{"compound": "tetragonal MgHg₂ZnTe₄", "space_group": "#82", "method": "MACE-MPA-0 (machine-learned potential)", "cell volume per atom [Å^3/atom]": 35}
{"compound": "tetragonal Ti₅RuFe₄", "space_group": "#123", "method": "PBEsol", "cell volume per atom [Å^3/atom]": 13}
{"compound": "α-MoB", "method": "PBEsol", "cell volume per atom [Å^3/atom]": 10, "experiment": "volume = 10.23 Å³/atom (diffraction)"}
{"compound": "monoclinic Hf₂CrSi₂", "space_group": "#12", "method": "PET-OMat-S (machine-learned potential)", "cell volume per atom [Å^3/atom]": 16}
{"compound": "RuCoNi2Si8", "space_group": "R-3m", "system": "at 9 GPa", "method": "PBEsol", "cell volume per atom [Å^3/atom]": 13}
{"compound": "cubic PdAl₂", "space_group": "#225", "system": "under 4 GPa", "method": "r²SCAN+D3(BJ)-ATM", "cell volume per atom [Å^3/atom]": 16}
{"compound": "tetragonal CsAuF₄", "space_group": "#123", "method": "PBEsol", "cell volume per atom [Å^3/atom]": 20}
{"compound": "tetragonal CaNi₂As₂", "space_group": "#129", "system": "under biaxial strain of -4.5% in the (001) plane", "method": "r²SCAN", "cell volume per atom [Å^3/atom]": 15}
{"compound": "rhombohedral CdAg₄As₂", "space_group": "#166", "method": "LDA", "cell volume per atom [Å^3/atom]": 18}
{"compound": "rhombohedral CaLa₂ZrO₆", "space_group": "#146", "method": "GAM", "cell volume per atom [Å^3/atom]": 16}
{"compound": "trigonal Au₃InBi", "space_group": "#156", "system": "under biaxial strain of +1% in the (0001) plane", "method": "OFR2", "cell volume per atom [Å^3/atom]": 23}
{"compound": "orthorhombic In₂GeS", "space_group": "#31", "system": "under 3 GPa", "method": "r²SCAN", "cell volume per atom [Å^3/atom]": 26}